Q: What does MACE-MPA-0+D3(BJ) (machine-learned potential) give for beta-quartz GeO2 [P6222]?
A: The volume is 16.5 Å³/atom.
Measurements on GeO2 (P42/mnm) find a volume of 9.26 Å³/atom (diffraction).

Task: estimate the OFR2 result for cubic SrYPb6 [Fm-3m, #225].
Answer: volume 28.9 Å³/atom

Q: What does OFR2 give for Hf3TiNb2CoSb2 [Amm2]?
A: The volume is 18.7 Å³/atom.

Q: What does CHGNet 0.3.0 (machine-learned potential) give for EuCrO3 [Pnma] (remark: not the ground state)?
A: The volume is 11.8 Å³/atom.